PBEsol gives a free-standing 2D crystal of WS2 a lattice constant a of 3.146 angstrom and a separation of the outermost nuclei along the surface normal of 3.138 angstrom.
PBE gives W2B (space group I4/mcm) (under -2% of biaxial strain in the (001) plane) a lattice constant a of 5.470 angstrom and a c of 4.888 angstrom. As measured, unstrained W2B (tetragonal, I4/mcm) has a = 5.564 Å.
PBEsol predicts that LiCrTiO4 (space group Imma, orthorhombic) has a lattice constant a of 5.781 angstrom, a unit-cell parameter b of 5.904 angstrom and a c of 8.218 angstrom.
PBE gives ordered Sn0.5Si0.5O2 (space group P-42_1m, tetragonal) a lattice constant a of 4.525 angstrom and a c of 5.966 angstrom.
r²SCAN+D3(BJ) predicts that CdI2-type MgI2 has a lattice constant a of 4.149 angstrom, a c of 6.899 angstrom, a mass density of 4.490 g/cc, an average distance from each atom to its closest neighbor of 2.917 angstrom and an average distance between I and its 3 nearest neighbours of 2.917 angstrom. Experiment gives MgI2 (P-3m1) a = 4.14 Å (CdI2 type) and a density of 4.43 g/cm³ (observed density).
r2SCAN predicts that TiSn3S4Se4 (space group Cm, monoclinic) has a lattice constant a of 12.64 angstrom, a unit-cell parameter b of 7.569 angstrom, a c of 7.395 angstrom and a β (conventional cell) of 123.0 degrees.
PBEsol predicts that α-Ga2O3 (space group R-3c) has a lattice constant a of 5.005 angstrom, a c of 13.45 angstrom, a mass density of 6.400 g/cc, an average distance from each atom to its closest neighbor of 1.932 angstrom and an average distance between Ga and its 6 nearest neighbours of 2.005 angstrom. In experiments on it, a = 4.982, c = 13.433 Å (powder) and the density is 6.44 g/cm³ (corundum, calculated from unit cell).
r2SCAN predicts that the Cu_Cd defect (site 1 of 4) in Cd6SSe5 (space group R3, rhombohedral) (1 out of 12) has a lattice constant a of 7.379 angstrom, a c of 20.93 angstrom, a doped-site bond distance d_avg, averaged over the 4 nearest neighbours of 2.408 angstrom and a relative change in volume per atom of -2.871 %.
PBE+D3(BJ) predicts that 4Hb-TaSe2 has a lattice constant a of 3.433 angstrom, a c of 24.55 angstrom, a mass density of 8.983 g/cc, an average distance from each atom to its closest neighbor of 2.595 angstrom and a mean spacing of neighbouring layers of 6.138 angstrom. As measured, it has a = 3.455, c = 25.149 Å (diffraction). As measured, TaSe2 (α) has a density of 8.6 g/cm³.
PBE gives ordered In0.5Al0.5N (space group P3m1, trigonal) a lattice constant a of 3.347 angstrom, a c of 16.41 angstrom, a mass density of 5.314 g/cc, an average distance from each atom to its closest neighbor of 1.992 angstrom and an average distance between In and its 4 nearest neighbours of 2.131 angstrom.
PBE predicts that Ti2CN (space group P-3m1, trigonal) has a lattice constant a of 2.991 angstrom, a c of 5.142 angstrom, a mass density of 5.076 g/cc, an average distance from each atom to its closest neighbor of 2.147 angstrom and a closest atom–atom distance of 2.142 angstrom.
PBE gives Sr2CoH6 (space group Fm-3m, cubic) a lattice constant a of 7.432 angstrom.
PBE+D3(BJ) gives ordered Al0.5In0.25Ga0.25Te0.25Se0.75 (space group Cm, monoclinic) a lattice constant a of 16.64 angstrom, a unit-cell parameter b of 3.889 angstrom, a c of 6.748 angstrom, a mass density of 4.619 g/cc, an average distance from each atom to its closest neighbor of 2.497 angstrom and a β (conventional cell) of 96.70 degrees.
PBEsol gives the Al_Sn defect in zinc-blende Sn0.5Ge0.5 (6.25% Al doping) a lattice constant a of 6.084 angstrom, a doped-site bond distance d_avg, averaged over the 4 nearest neighbours of 2.502 angstrom and a relative change in volume per atom of -1.234 %.
PBEsol gives WMoSi4 (space group Cmme) a lattice constant a of 4.523 angstrom, a unit-cell parameter b of 7.820 angstrom and a c of 9.050 angstrom.
PBE gives K2O (space group P-3, trigonal) a lattice constant a of 7.041 angstrom, a c of 4.525 angstrom, a mass density of 2.415 g/cc, an average distance from each atom to its closest neighbor of 2.652 angstrom and a closest atom–atom distance of 2.636 angstrom. Experiment gives K2O (phase not stated) a density of 2.32 g/cm³ (293 K, cubic).